[PBEsol] zincblende AlN: shear modulus (Hill average) = 118.8 GPa, Young's modulus (Hill average) = 297.6 GPa, elastic constant C11 = 286.2 GPa, elastic constant C12 = 157.5 GPa, elastic constant C44 = 178.9 GPa; vs experimental value: AlN (P63mc): shear modulus = 131 GPa; AlN (hexagonal, P63mc): Young's modulus = 308 GPa (ceramic)
[PBEsol] scandium yttrium nitride ScYN2 (P4/mmm, tetragonal), using the ScInN2 cell parameters: shear modulus (Hill average) = 166.6 GPa, Young's modulus (Hill average) = 409.4 GPa, elastic constant C11 = 477.3 GPa, elastic constant C12 = 185.8 GPa, elastic constant C13 = 111.9 GPa, elastic constant C33 = 491.0 GPa
[r2SCAN] strontium silicide SrSi2 (P4132, cubic): shear modulus (Hill average) = 35.21 GPa, Young's modulus (Hill average) = 89.10 GPa, elastic constant C11 = 91.50 GPa, elastic constant C12 = 49.19 GPa, elastic constant C44 = 49.53 GPa, Poisson's ratio (Hill average) = 0.265
[MACE-MPA-0 (machine-learned potential)] magnesium zinc tin antimonide MgZnSn2Sb4 (I-4, tetragonal): shear modulus (Hill average) = 12.45 GPa, Young's modulus (Hill average) = 34.03 GPa, elastic constant C11 = 51.16 GPa, elastic constant C12 = 36.14 GPa, elastic constant C13 = 38.09 GPa, elastic constant C33 = 56.78 GPa
[rVV10] PdTe2 (Pbca) (remark: doubtful: differences from other cells or methods may come from unequal k-meshes, smearings or other settings): shear modulus (Hill average) = 23.42 GPa, Young's modulus (Hill average) = 63.32 GPa, Poisson's ratio (Hill average) = 0.352
[Stillinger-Weber (force field)] wurtzite ZnTe (P63mc, hexagonal): shear modulus (Hill average) = 20.11 GPa, Young's modulus (Hill average) = 53.35 GPa, elastic constant C11 = 79.43 GPa, elastic constant C12 = 38.49 GPa, elastic constant C13 = 35.94 GPa, elastic constant C33 = 81.79 GPa; vs experimental value: ZnTe (F-43m): shear modulus = 23.5 GPa, Young's modulus = 61.1 GPa
[AM05] B20 CoSi (P213): shear modulus (Hill average) = 137.0 GPa, Young's modulus (Hill average) = 347.6 GPa, elastic constant C11 = 430.9 GPa, elastic constant C12 = 160.3 GPa, elastic constant C44 = 138.1 GPa, Poisson's ratio (Hill average) = 0.269; vs experimental value: C11 = 354.3 GPa (single crystal, 6.5 K, sound velocities), C12 = 133.2 GPa (single crystal, 6.5 K, sound velocities), C44 = 115.9 GPa (single crystal, 300 K)
[PET-OMat-S (machine-learned potential)] tantalum molybdenum carbide Ta2MoC3 (P-3m1, trigonal): shear modulus (Hill average) = 169.2 GPa, Young's modulus (Hill average) = 430.4 GPa, elastic constant C11 = 524.3 GPa, elastic constant C12 = 186.4 GPa, elastic constant C13 = 232.5 GPa, elastic constant C33 = 480.9 GPa
[PET-MAD-S 1.6 (machine-learned potential)] TiSi5N8 (I-4, tetragonal): shear modulus (Hill average) = 108.3 GPa, Young's modulus (Hill average) = 282.0 GPa, elastic constant C11 = 325.4 GPa, elastic constant C12 = 225.5 GPa, elastic constant C13 = 188.5 GPa, elastic constant C33 = 296.2 GPa
[EAM (force field)] intermetallic TiTaWCo9 (P4mm, tetragonal): shear modulus (Hill average) = 56.07 GPa, Young's modulus (Hill average) = 153.0 GPa, elastic constant C11 = 211.7 GPa, elastic constant C12 = 173.1 GPa, elastic constant C13 = 174.8 GPa, elastic constant C33 = 221.1 GPa
[PBEsol] lanthanum yttrium gallium oxide LaYGa2O6 (P4/mmm, tetragonal): shear modulus (Hill average) = 107.2 GPa, Young's modulus (Hill average) = 272.4 GPa, elastic constant C11 = 345.9 GPa, elastic constant C12 = 127.1 GPa, elastic constant C13 = 120.3 GPa
[SevenNet-l3i5 (machine-learned potential)] Na2KAsO4 (I-42m, tetragonal), using the KAg2AsO4 cell parameters: shear modulus (Hill average) = 19.66 GPa, Young's modulus (Hill average) = 49.42 GPa, elastic constant C11 = 76.84 GPa, elastic constant C12 = 9.06 GPa, elastic constant C13 = 22.52 GPa, elastic constant C33 = 46.44 GPa
[PBEsol] Sr2NaSiI (P4mm, tetragonal): shear modulus (Hill average) = 6.82 GPa, Young's modulus (Hill average) = 17.58 GPa, elastic constant C11 = 40.26 GPa, elastic constant C12 = 9.10 GPa, elastic constant C13 = 1.48 GPa, elastic constant C33 = 25.66 GPa
[MEAM (force field)] CoNi3 (Cmmm): shear modulus (Hill average) = 95.01 GPa, Young's modulus (Hill average) = 246.8 GPa, Poisson's ratio (Hill average) = 0.299, longitudinal speed of sound in a polycrystal = 6.103 km/s, transverse speed of sound in a polycrystal = 3.269 km/s, elastic Debye temperature = 489.1 K
[PBE+D3(BJ)] cubic GaN, pressure: 4 GPa: shear modulus (Hill average) = 102.4 GPa, Young's modulus (Hill average) = 261.4 GPa, elastic constant C11 = 273.9 GPa, elastic constant C12 = 155.8 GPa, elastic constant C44 = 148.0 GPa; vs experimental value: GaN (F-43m): Young's modulus = 293 GPa (film, Berkovich nanoindentation), C12 = 149 GPa (film, 515 nm, 295 K, surface Brillouin scattering), C44 = 157.7 GPa (film, 515 nm, 295 K, surface Brillouin scattering); GaN (F-43m) at ambient pressure: C11 = 285 GPa (4.7 K, picosecond acoustics); GaN (wurtzite, P63mc) at ambient pressure: shear modulus = 121 GPa (single crystal, indentation)
[PET-OMat-S (machine-learned potential)] In2Ga3N5 (R3m): shear modulus (Hill average) = 76.60 GPa, Young's modulus (Hill average) = 194.4 GPa, elastic constant C11 = 254.8 GPa, elastic constant C12 = 82.24 GPa, elastic constant C13 = 69.50 GPa, elastic constant C33 = 312.2 GPa
[PBE+D3(BJ)] B4N3P (P-6m2, hexagonal): shear modulus (Hill average) = 59.89 GPa, Young's modulus (Hill average) = 150.9 GPa, elastic constant C11 = 615.0 GPa, elastic constant C12 = 208.1 GPa, elastic constant C13 = -3.18 GPa
[PET-OMAD-S (machine-learned potential)] TaNbP2 (P-6): shear modulus (Hill average) = 46.69 GPa, Young's modulus (Hill average) = 126.4 GPa, elastic constant C11 = 173.6 GPa, elastic constant C12 = 130.7 GPa, elastic constant C13 = 107.6 GPa, elastic constant C33 = 270.4 GPa
[PBE+rVV10L] CuAu-ordered Ga2PAs (P-4m2): shear modulus (Hill average) = 45.81 GPa, Young's modulus (Hill average) = 113.3 GPa, elastic constant C11 = 141.7 GPa, elastic constant C12 = 23.84 GPa, elastic constant C13 = 50.23 GPa
[PET-OMAD-S (machine-learned potential)] Zn3Hg3S3TeSe2 (P31m): shear modulus (Hill average) = 19.22 GPa, Young's modulus (Hill average) = 51.88 GPa, elastic constant C11 = 82.33 GPa, elastic constant C12 = 46.06 GPa, elastic constant C13 = 38.95 GPa, elastic constant C33 = 106.2 GPa
[MACE-MPA-0 (machine-learned potential)] platinum palladium nickel germanide PtPdNi2Ge4 (Pm, monoclinic): shear modulus (Hill average) = 45.56 GPa, Young's modulus (Hill average) = 121.8 GPa, Poisson's ratio (Hill average) = 0.336, longitudinal speed of sound in a polycrystal = 4.381 km/s, transverse speed of sound in a polycrystal = 2.175 km/s, elastic Debye temperature = 292.8 K
[LDA] magnesium cadmium telluride MgCdTe2 (P3m1, trigonal): shear modulus (Hill average) = 12.87 GPa, Young's modulus (Hill average) = 35.04 GPa, elastic constant C11 = 60.95 GPa, elastic constant C12 = 35.74 GPa, elastic constant C13 = 29.32 GPa
[PET-OMAD-S (machine-learned potential)] Pt2NI (P-4m2, tetragonal) (remark: doubtful: it relaxed to a cell whose proportions differ from the given one's by over 8%): shear modulus (Hill average) = 10.25 GPa, Young's modulus (Hill average) = 29.75 GPa, elastic constant C11 = 114.6 GPa, elastic constant C12 = 77.25 GPa, elastic constant C13 = 115.7 GPa, elastic constant C33 = 189.9 GPa
[PET-OMat-S (machine-learned potential)] face-centered cubic Sc: shear modulus (Hill average) = 20.46 GPa, Young's modulus (Hill average) = 53.90 GPa, elastic constant C11 = 63.31 GPa, elastic constant C12 = 42.00 GPa, elastic constant C44 = 31.62 GPa, Poisson's ratio (Hill average) = 0.317; vs experimental value: Sc (P63/mmc): Poisson's ratio = 0.279 (polycrystal, 295 K); Sc (hcp, P63/mmc): Young's modulus = 75.5 GPa; Sc (hexagonal, P63/mmc): shear modulus = 29.1 GPa
[PET-OMAD-S (machine-learned potential)] hafnium aluminum nitride Hf4AlN3 (P63/mmc, hexagonal): shear modulus (Hill average) = 113.9 GPa, Young's modulus (Hill average) = 283.8 GPa, elastic constant C11 = 331.9 GPa, elastic constant C12 = 108.5 GPa, elastic constant C13 = 125.5 GPa, elastic constant C33 = 294.4 GPa
[SevenNet-0 (machine-learned potential)] ZnMgAsI (P3m1, trigonal): shear modulus (Hill average) = 6.90 GPa, Young's modulus (Hill average) = 19.18 GPa, elastic constant C11 = 44.33 GPa, elastic constant C12 = 29.53 GPa, elastic constant C13 = 17.39 GPa, elastic constant C33 = 44.09 GPa
[PET-OMat-S (machine-learned potential)] MgCoO2 (Pmc21) (remark: not the ground state): shear modulus (Hill average) = 36.67 GPa, Young's modulus (Hill average) = 99.89 GPa
[LDA] pyrite-type CdSe2: shear modulus (Hill average) = 22.09 GPa, Young's modulus (Hill average) = 59.41 GPa, elastic constant C11 = 89.62 GPa, elastic constant C12 = 50.73 GPa, elastic constant C44 = 24.06 GPa
[PET-OMat-S (machine-learned potential)] TiCo6Ge3Si3 (P6mm): shear modulus (Hill average) = 109.9 GPa, Young's modulus (Hill average) = 275.1 GPa, elastic constant C11 = 314.7 GPa, elastic constant C12 = 95.42 GPa, elastic constant C13 = 104.8 GPa, elastic constant C33 = 438.3 GPa
[PBE] alpha-Mg3Sb2: shear modulus (Hill average) = 16.54 GPa, Young's modulus (Hill average) = 43.87 GPa, elastic constant C11 = 72.53 GPa, elastic constant C12 = 36.63 GPa, elastic constant C13 = 21.19 GPa, elastic constant C33 = 76.78 GPa; vs experimental value: shear modulus = 15.7 GPa (resonant ultrasound spectroscopy), Young's modulus = 41 GPa (approximate value)
[EAM (force field)] intermetallic PtAg2Cu3 (P4mm, tetragonal) (remark: doubtful: it relaxed to a cell whose proportions differ from the given one's by over 8%): shear modulus (Hill average) = 38.98 GPa, Young's modulus (Hill average) = 105.9 GPa, elastic constant C11 = 191.0 GPa, elastic constant C12 = 79.42 GPa, elastic constant C13 = 110.5 GPa, elastic constant C33 = 144.0 GPa
[rigid-ion Morse (force field)] calcium zirconium tin oxide Ca2ZrSnO6 (Pmm2, orthorhombic): shear modulus (Hill average) = 75.27 GPa, Young's modulus (Hill average) = 193.4 GPa, Poisson's ratio (Hill average) = 0.285, longitudinal speed of sound in a polycrystal = 7.297 km/s, transverse speed of sound in a polycrystal = 4.003 km/s, elastic Debye temperature = 556.0 K